LDA predicts that Hf2Sn in I4/mcm has a volume of 21 Å3/atom.
PET-MAD-S 1.6 (machine-learned potential) predicts that ScPb in Cmcm has a volume of 25 Å3/atom.
HSE12 predicts that Au3Ag2 in Immm has a volume of 18 Å3/atom.
HISS+SOC predicts that InGa2Al3N6 in P3m1 has a volume of 11 Å3/atom.
HSE gives TaRu3AlZn in I4/mmm a volume of 14 Å3/atom.
PET-OMAD-S (machine-learned potential) gives TlMgCuS2 in P2/c (at 1.5 GPa) a volume of 21 Å3/atom.
N12 gives Ca2AuZn2 in Immm a volume of 22 Å3/atom.
r²SCAN predicts that ordered Fe2Al0.5Ga0.5B2 in C2/m has a volume of 9 Å3/atom.
LDA predicts that Li4CaSb2 in R-3m has a volume of 20 Å3/atom.
r2SCAN+SOC gives cesium titanium(IV) chloride in P-3m1 a volume of 30 Å3/atom. In experiments on Cs2TiCl6 (Fm-3m), the volume is 29.64 Å³/atom (diffraction).
PET-OMAD-S (machine-learned potential) gives Mo2IrRh in P4/mmm a volume of 14 Å3/atom.
SevenNet-0+D3(BJ) (machine-learned potential) gives ZrTeHCl in R3m a volume of 19 Å3/atom.
GGA-PBEsol predicts that GeSi4C5 in Imm2 has a volume of 11 Å3/atom.
optB88-vdW predicts that HfZrCN in I41md has a volume of 12 Å3/atom.
r²SCAN predicts that caesium hafnium chloride in Fm-3m has a volume of 32 Å3/atom.
HSE gives InGa5BSb7 in R3m a volume of 28 Å3/atom.